r2SCAN run on Sc2InTe (R-3m) finished: volume per atom = 25.2 Å³ per atom
r2SCAN+rVV10 run on P2Te2O9 (Cc) finished: volume per atom = 12.9 Å³ per atom; vs measured: volume = 13.21 Å³/atom (298 K, diffraction)
r2SCAN run on lithium niobate-type MgTiO3 finished: volume per atom = 10.2 Å³ per atom; vs measured: MgTiO3 (R-3): volume = 10.26 Å³/atom (diffraction)
B3LYP run on gaspéite (NiCO3) finished: volume per atom = 9.3 Å³ per atom; vs measured: volume = 9.05 Å³/atom (diffraction)
r2SCAN run on Si2TeS (P21/m) finished: volume per atom = 23.6 Å³ per atom
r2SCAN run on SrCu3Si2 (P6/mmm) finished: volume per atom = 16.0 Å³ per atom
r2SCAN+rVV10 run on NaSrHg (Pnma) finished: volume per atom = 32.1 Å³ per atom
r2SCAN run on laurite (RuS2) finished: volume per atom = 14.9 Å³ per atom; vs measured: volume = 14.72 Å³/atom (diffraction)
r2SCAN run on BaInSn (P63/mmc) finished: volume per atom = 35.0 Å³ per atom
r2SCAN+rVV10 run on SbTeSe3 (P21/m) finished: volume per atom = 28.1 Å³ per atom
r2SCAN run on MgTiIn2 (P4/mmm) finished: volume per atom = 20.2 Å³ per atom
r2SCAN+rVV10 run on Ho3ONSe2 (C2/m) finished: volume per atom = 20.0 Å³ per atom
vdW-DF-cx run on Mo2SeS3 (P3m1) finished: volume per atom = 18.2 Å³ per atom
r2SCANh run on chalcopyrite CuBSe2 finished: volume per atom = 16.9 Å³ per atom
r2SCAN run on Sc2S (Pnma) finished: volume per atom = 18.8 Å³ per atom
r2SCAN run on RaRhP (P213) finished: volume per atom = 24.0 Å³ per atom
r2SCAN run on YMgIn (P-62m) finished: volume per atom = 25.4 Å³ per atom
r2SCAN+U run on Sr2Mn2O5 (Pbam) finished: volume per atom = 12.6 Å³ per atom; vs measured: volume = 12.58 Å³/atom (diffraction)
HSE06+D3 run on Al2BiSb (I-42d) finished: volume per atom = 29.3 Å³ per atom
PBEsol run on Co3Sn2 (Pnma) finished: volume per atom = 14.3 Å³ per atom
r2SCAN run on In2Ga4O9 (C2/m) finished: volume per atom = 11.7 Å³ per atom
r2SCAN run on Ti5As3 (Pnma) finished: volume per atom = 16.0 Å³ per atom
r2SCAN run on La3N2S (P-3m1) finished: volume per atom = 20.7 Å³ per atom
r2SCAN+U run on trirutile NiTa2O6 finished: volume per atom = 11.3 Å³ per atom; vs measured: volume = 11.33 Å³/atom (diffraction)
r2SCAN run on Sr2HfO4 (Pbam) finished: volume per atom = 14.8 Å³ per atom
rev-vdW-DF2 run on Mo2TeSe3 (P3m1) finished: volume per atom = 21.6 Å³ per atom
r2SCAN run on WRh (Pmma) finished: volume per atom = 14.6 Å³ per atom
r2SCAN+U run on Ca3V10O25 (P1) finished: volume per atom = 12.6 Å³ per atom
r2SCAN run on La2Pd4GaGe3 (P-4m2) finished: volume per atom = 19.5 Å³ per atom
r2SCANh run on CdZn2S3 (Cmc21) finished: volume per atom = 21.3 Å³ per atom
r2SCANh run on MgZn3Te4 (I-42m) finished: volume per atom = 29.8 Å³ per atom
HSE06 run on CuZn2GaS4 (I-4) finished: volume per atom = 19.4 Å³ per atom; vs measured: CuZn2GaS4 (I-42m): volume = 19.03 Å³/atom (299 K, diffraction)